Calculated properties

| crystal | symmetry | system | theory | remark | result | measured |
|---|---|---|---|---|---|---|
| K5Cl3Br2 | R-3m | +3.6% shear strain between [0001] and [11-20] | PBEsol | - | mean distance to the closest neighbouring atom 3.118 angstrom; d_min(Br–first shell) 3.202 angstrom; distance from Br to its farthest first-shell neighbor 3.294 angstrom | - |
| BaPbZrNbO6 | Pmmm | - | MACE-MPA-0 (machine-learned potential) | - | cell volume per atom 14.7 A^3/atom | - |
| Pd8GeSi7 | Pm | - | PBE | - | cell volume per atom 15.2 A^3/atom | - |
| NbMoN2 | Pmm2, no. 25 | - | LDA | doubtful: it includes the strain energy of another functional's geometry | heat of formation -1.18 eV atom⁻¹ | - |
| InGa5Sc2N8 | P-42m, no. 111 | - | PBEsol | - | unit-cell parameter a 4.627 angstrom; c lattice constant 9.364 angstrom; crystal density 5.512 g/cm³; mean distance to the closest neighbouring atom 1.988 angstrom; d_min(Ga–first shell) 1.959 angstrom; distance from Ga to its farthest first-shell neighbor 1.969 angstrom | - |
| lanthanum titanium trioxide | I4/mcm, no. 140 | - | BLYP | - | total density of states (TDOS) at E_F 0.519 states/eV per atom | - |
| WCrGe2Si2 | Amm2 | -2% biaxial strain in the (100) plane | MACE-MPA-0 (machine-learned potential) | - | E(ε) − E(0) 16.89 meV/atom; average in-plane stress (σ_xx + σ_yy)/2 (tensile > 0) -10.47 GPa | - |
| Cu3GeO4 | Cm, no. 8 | keeping the Sn3GeO4 lattice | LDA | - | DOS within ~0.2 eV of E_F 0.690 states/eV per atom | - |
| AlGaNAs | P1, no. 1 | - | r²SCAN+rVV10 | doubtful: it includes the strain energy of another functional's geometry | relative energy taking the Cm atomic ordering with 67% unlike-species pairs as zero -0.893 meV/atom | - |
| Ge4Si | Imma | +3% biaxial strain in the (001) plane | PBEsol | doubtful | E(ε) − E(0) 15.04 meV/atom | - |
| anatase-type tin dioxide | - | - | PBEsol | - | cell volume per atom 13.8 A^3/atom | SnO2 (P42/mnm): volume 11.92 Å³/atom (diffraction) |
| PtIr2CoSi4 | Pm | - | SevenNet-0 (machine-learned potential) | without LO-TO splitting | maximum zone-center phonon frequency (no LO-TO splitting) 388 cm⁻¹ | - |
| Al3PAs2 | Imm2, no. 44 | under uniaxial strain of -0.5% in the [010] direction | GFN1-xTB (tight binding) | - | E(ε) − E(0) 0.149 meV/atom; uniaxial stress (tension positive) -0.446 GPa | - |
| In3P2As | P3m1 | -0.75% biaxial strain in the (0001) plane | LDA | - | E(ε) − E(0) 1.262 meV/atom; average in-plane stress (σ_xx + σ_yy)/2 (tensile > 0) -1.067 GPa | - |
| BaSrZr2O6 | Pmm2 | +1.2% uniaxial strain along [001] | LDA | - | distance from Zr to its farthest first-shell neighbor 2.167 angstrom; mean ε_trans -0.280 % | - |
| In3Cu5O4 | Cm, no. 8 | - | SevenNet-0 (machine-learned potential) | - | lowest zone-center optical phonon frequency (negative if imaginary) -26.19 cm⁻¹ | - |